Computed values

Task: estimate the r2SCAN+rVV10 result for rutile-type FeF2 (+3.38% [110]/[001] shear strain) (remark: doubtful: it includes the strain energy of another functional's geometry).
Answer: energy relative to the unstrained cell 1.442 meV/atom

Q: What does PET-OMAD-S (machine-learned potential) give for tetragonal SrN2 (strontium nitride) in I4/mmm?
A: The lowest optical phonon at the zone centre (negative if imaginary) is 245.6 cm⁻¹.

Task: estimate the DFT-PBEsol result for tetragonal HfO2 (-1.5% equibiaxial strain in (001), other strain components zero).
Answer: lowest optical phonon at the zone centre (negative if imaginary) 112.9 cm⁻¹ and mean electronic relative permittivity 5.142
In the lab, unstrained HfO2 (phase not stated) shows an electronic permittivity of 4 (refractive index squared).

Q: What does PET-MAD-S 1.6 (machine-learned potential) give for orthorhombic ZrNbGe2 (zirconium niobium germanide) in Immm?
A: The energy of formation is -0.4 eV/atom.

Q: What does PBE0@PBE give for a sheet of As2Te3 (+1.6% biaxial strain in its plane)?
A: The ionization energy is 5.4 eV.

Task: estimate the DFT-PBE result for trigonal C2 Mo1 Si1 in P3m1.
Answer: energy of formation 0.1 eV/atom

Task: estimate the DFT-HSE06 result for tetragonal ordered Mg0.5Zn0.5O in P4/mmm (+2% axial strain in the [100] direction).
Answer: computed smallest direct gap 4.782 eV
When Mg0.5Zn0.5O (alloy, P63mc) is measured, the band gap is 4.5 eV (film).

Task: estimate the DFT-PBE result for trigonal TiNbAlC (titanium niobium aluminum carbide) in P-3m1 (biaxially strained by +0.75% in the (0001) plane).
Answer: computed band gap 0.0 eV

Q: What does HSE06@PBE give for rhombohedral Cs2 F1 H1 in R-3m (ε = +2.4% along [0001], all other strain components zero)?
A: The computed band gap is 4.1 eV.

Task: estimate the DFT-PBE result for orthorhombic Cu1 I1 In1 P1 in I212121.
Answer: computed smallest direct gap 0.281 eV

Task: estimate the PET-MAD-S 1.6+D3(BJ) (machine-learned potential) result for InGa6As7 in R3m (+1.6% biaxial strain in the (11-20) plane, other dimensions held).
Answer: energy relative to the unstrained cell 5.643 meV/atom and mean in-plane stress, positive in tension 2.348 GPa

Task: estimate the PBE+U result for orthorhombic Li2NiVF7 (lithium nickel vanadium fluoride) in Imma.
Answer: energy of formation -2.9 eV/atom

Task: estimate the HSE03 result for trigonal MgCaZnO3 (magnesium calcium zinc oxide) in P3m1.
Answer: computed smallest direct gap 3.312 eV

Task: estimate the MS2 result for trigonal MnCl2 (manganese chloride) in P-3m1 (fixed NiCl2 cell).
Answer: largest spin moment on one atom 4.467 μB

Q: What does DFT-PBEsol give for defect chalcopyrite CdAl2S4 in I-4 (biaxially strained by -1% in the (110) plane)?
A: The volume is 22 Å³/atom.
Measurements on unstrained CdAl2S4 (I-4) find a volume of 22.82 Å³/atom (diffraction).

Q: What does GFN1-xTB (tight binding) give for monoclinic Al1 As5 Ga6 P2 in Cm?
A: The elastic Debye temperature is 299.9 K.